Simulation summary

formula; space group; case; measured; theory; remark; result
rhombohedral cadmium chloride; R-3m, #166; +0.75% (0001) biaxial strain; unstrained CdCl2 (R-3m): band gap = 6.4 eV (single crystal, near-normal-incidence reflectance); LDA (VWN)+SOC; -; calculated smallest direct gap 3.259 eV
tetragonal SrCaTi2O6; I4mm, #107; -; -; r²SCAN; -; "density 4.483 g/cm³; mean distance to the nearest neighbour 2.039 Å; lattice constant a 5.484 Å; lattice constant c 7.869 Å; mean distance from the Ca site to its 12 nearest neighbours 2.765 Å"
monoclinic In3AlAs4; Cm, #8; -1.5% equibiaxial strain in (001), other strain components zero; -; GGA-PBEsol; doubtful: the gap is so narrow that the bands may be inverted; hole mass (harmonic mean over directions) 0.054 m_e
monoclinic SnSi2O6; C2, #5; lattice fixed to that of TiSi2O6; -; GGA-PBE; -; calculated smallest direct gap 3.632 eV
In2ZrN2S2; P-6m2; -; -; GGA-PBE; -; "lattice constant a 3.586 Å; lattice constant c 11.44 Å; density 5.382 g/cm³; mean distance to the nearest neighbour 2.427 Å"
AuSn2; Pbca; -1.5% biaxial strain in the (001) plane; -; LDA; -; density of states within about 0.4 eV of the Fermi level 0.411 states/eV per atom
trigonal In3GaSe2S2; P3m1, #156; -1.5% (0001) biaxial strain; -; PET-MAD-S 1.6+D3(BJ) (machine-learned potential); -; volume 26 Å³ per atom
FeCoNi2; I-4m2; -; -; r²SCAN; -; "density of states within about 0.2 eV of the Fermi level 0.853 states/eV per atom; mean Fermi velocity 2.929 10⁵ m/s; spin polarisation near the Fermi level -68.45 %; largest spin moment on one atom 2.981 μB"
monoclinic PdNi3GeSi3; Pm, #6; uniaxially strained by -1% along [010]; -; GGA-PBE; -; "longest distance from Si to its first shell of neighbours 2.661 Å; mean transverse strain 0.416 %"
trigonal HfZrNbN3; P-3m1, #164; uniaxially strained by +2% along [11-20]; -; GGA-PBE; -; volume 12 Å³ per atom
monoclinic Ga3PAs2; Cm, #8; -; -; PET-OMat-S (machine-learned potential); -; volume 23 Å³ per atom
thortveitite-type indium disilicate; -; +0.75% (100) biaxial strain; -; GGA-PBE; doubtful; hole mass (harmonic mean over directions) 2.175 m_e
cubic Ca3NCl3; Pm-3m, #221; pressurized to 2 GPa; -; HSE06@PBE; -; calculated smallest direct gap 2.722 eV
orthorhombic TaVN2; Amm2, #38; -; -; GGA-PBE; doubtful: it includes the strain energy of another functional's geometry; energy of formation -1.1 eV per atom
tetragonal ScSi2NbO8; I-4m2, #119; -; -; MACE-MPA-0 (machine-learned potential); -; volume 11 Å³ per atom
monoclinic W7Mo; C2/m, #12; -; -; GGA-PBE; -; density of states within about 0.2 eV of the Fermi level 0.481 states/eV per atom